Computed values

With PBEsol, we obtain for trigonal GeSi$_2$C$_2$Sn [P3m1] (+3.6% biaxial strain parallel to (0001)) a cell length a of 3.614 Å, a cell parameter along the c axis of 8.626 Å, a density of 4.622 g/cm³, a mean NN distance of 2.006 Å, a distance from silicon to the closest atom in its first coordination shell of 1.863 Å and a d$_{max}$ from Si to its first coordination shell of 2.157 Å. Calculations on cubic CuAlCr$_4$S$_8$ [F$\bar{4}$3m] with PBE yield a cell length a of 9.962 Å, a density of 3.729 g/cm³, a mean NN distance of 2.320 Å, a distance from aluminum to the closest atom in its first coordination shell of 2.294 Å and a d$_{max}$ from Al to its first coordination shell of 2.294 Å. In the lab, it shows a = 9.903 Å (cubic breathing pyrochlore (A-site ordered spinel), 25 K, powder XRD).